Computed values

GGA-PBEsol run on HfZrSi2O8 in I-4m2 (remark: doubtful) finished: average electron effective mass = 1.98 m0
GGA-PBEsol run on cubic ordered Hf0.25Zr0.75N in Pm-3m, constrained to the HfTi3N4 lattice finished: DOS near E_F (about ±0.2 eV) = 0.268 states/eV per atom, isotropic shear modulus μ (Hill approximation) = 236.7 GPa, Young's modulus (Voigt–Reuss–Hill average) = 617.9 GPa, elastic constant C11 = 1210 GPa, elastic constant C12 = 186.7 GPa, elastic constant C44 = 133.0 GPa
DFT-LDA run on PdCrO2 delafossite (remark: not the ground state; doubtful) finished: DOS near E_F (about ±0.2 eV) = 0.563 states/eV per atom, spin polarization around the Fermi energy = 28.46 %
PBE+D3(BJ) run on Ca2H2ClBr in P4mm, -3% biaxial strain in the (001) plane finished: lowest optical-branch frequency at the BZ center (negative for an imaginary mode) = 101.4 cm⁻¹, average high-frequency dielectric constant = 3.902
GGA-PBE run on NiAs-type chromium arsenide finished: DOS near E_F (about ±0.2 eV) = 0.584 states/eV per atom, spin polarization around the Fermi energy = 23.68 %, maximum local spin moment = 2.232 Bohr magnetons; vs measured: CrAs (phase not stated): ordered moment 1.7 μB (for Cr, helimagnetic, ambient pressure, neutron diffraction)
MACE-MPA-0 (machine-learned potential) run on ZrTi3Mo4Si8 in C2 (remark: doubtful: it relaxed to a cell whose proportions differ from the given one's by over 8%; without LO-TO splitting) finished: maximum zone-center phonon frequency (no LO-TO splitting) = 326 cm⁻¹
GGA-PBEsol run on FeCoPd2B2 in Fmm2, on the lattice of FeCoNi2B2 finished: net magnetic moment μ = 0.34 μB per atom
PBE+D3(BJ) run on trigonal tellurium in P3_121, uniaxial strain ∥ [1-100]: -4.5% finished: mean atomic volume = 31.4 Å^3/atom; vs measured: unstrained Te (P3221): volume 33.77 Å³/atom (diffraction)